DFT results

CaZr4(PO4)6 [R-3] | r²SCAN+rVV10 | density 3.19 g/cm³ | energy above competing phases 5 meV/atom | cohesive energy 6.35 eV/atom
MgZnSn intermetallic [F-43m], (110) slab | r2SCAN | work function 4.20 eV
ordered Mg0.25Hg0.5Cd0.25Se [I-42m], neutral cadmium vacancy defect (Vac_{Cd}) | r²SCAN+rVV10 | change of the net moment by a vacancy 0.00 μB
scandium molybdenum aluminum carbide Sc2Mo4Al3C3 [Cmcm] | r2SCAN | net moment 0.00 μB per atom
CuInSnS4 [Imma] | the study of doping limits (r²SCAN, against HSE06's band edges) | n-type doping limit below the conduction-band bottom -0.23 eV | p-type doping limit above the valence-band top 0.67 eV
InSiSe3 [P-31m] | the RPA on parting layers (on PBEsol's orbitals, with optB86b-vdW's spacing and relaxation) | exfoliation energy by the RPA 15.5 meV/Å²
cubic CdIn2S4 | r²SCAN+rVV10 | volume 22.9 Å³ per atom [measured: volume 22.48 Å³/atom (diffraction)]
Al31BC16Se8S8 [P1] | r²SCANh | computed band gap 2.35 eV
iron fluoride FeF3 [Fd-3m] | r²SCAN+U | shear modulus 38 GPa | Young's modulus 95 GPa
Hf2Ti3Ga4 intermetallic [Cmcm] | r2SCAN | density 8.37 g/cm³ | energy above competing phases 60 meV/atom | cohesive energy 4.74 eV/atom | states at Fermi level 0.60 per eV per atom
SnS2 [Fd-3m] | r2SCAN | energy of formation -0.49 eV per atom [measured: SnS2 (P-3m1): formation enthalpy -153.6 kJ/mol (298 K)]
CsCl-type GdZn, (110) slab | RPBE | adsorption energy of H by RPBE -0.48 eV | adsorption energy of OH by RPBE -1.84 eV | adsorption energy of H less that of OH by RPBE 1.36 eV
Hf6Ni8Be15 intermetallic [Fm-3m] | PBEsol | net moment 0.00 μB per atom
copper zinc indium sulfide Cu2ZnIn2S5 [Cm], nickel-for-indium substitution (Ni_{In}) | the study of a defect (r²SCAN, along one configuration coordinate) | width of the defect's emission band at half its height, at 300 K 0.30 eV | defect's Huang-Rhys factor 20.6
SrPtCd intermetallic [Pnma] | r²SCAN+rVV10 | net moment 0.00 μB per atom
nickel palladium silicide NiPdSi2 [Pmc21], (110) slab | RPBE (remark: on (110), next to Si) | energy of H2's fragments side by side in RPBE -0.98 eV